Calculated properties

When HgTaO3 in P-31m is calculated with HSE06, the theoretical band gap Eg is 3.26 eV.
We ran r2SCAN on Ca₃EuYbO₅ (calcium europium ytterbium oxide) in #129 and found that its theoretical band gap Eg is 0.00 eV.
We ran r2SCAN on Co₂VN₃ (cobalt vanadium nitride) in #36 and found that its theoretical band gap Eg is 0.10 eV.
When SrCa3MnO5 in Cm is calculated with r2SCAN+U, the theoretical band gap Eg is 3.09 eV.
We ran HSE06 with spin-orbit coupling on Mg2NbN3 in C2/m and found that its theoretical band gap Eg is 1.76 eV.
We ran r2SCAN+rVV10 on AgVSe₂ (silver vanadium selenide) in #8 and found that its theoretical band gap Eg is 0.00 eV.
When rhombohedral YOF in R-3m is calculated with TASK, the theoretical band gap Eg is 6.59 eV. Measurements on it find a band gap of 7.2 eV (powder).
When LiBaBr₃ (lithium barium bromide) in #11 is calculated with HSE06, the theoretical band gap Eg is 5.24 eV.